| compound | symmetry | case | observed | method | result |
|---|---|---|---|---|---|
| rocksalt zirconium nitride | - | -1.6% axial strain in the [001] direction | - | SevenNet-l3i5 (machine-learned potential) | E(ε) − E(0) 4.332 meV/atom; uniaxial tensile stress (negative in compression) -7.263 GPa |
| rocksalt lead selenide | Fm-3m, no. 225 | ε$_{biax}$ = +2% in the (001) plane | unstrained PbSe (Fm-3m): volume = 28.71 Å³/atom (diffraction) | PET-MAD-S 1.6 (machine-learned potential) | volume per atom 31 Å³ per atom |
| BaGeCO | P3m1 | on the lattice of PbGeCO | - | LAK | calculated minimum direct energy gap 0.818 eV |
| WAs | I41md | - | - | MS2 | volume per atom 16 Å³ per atom |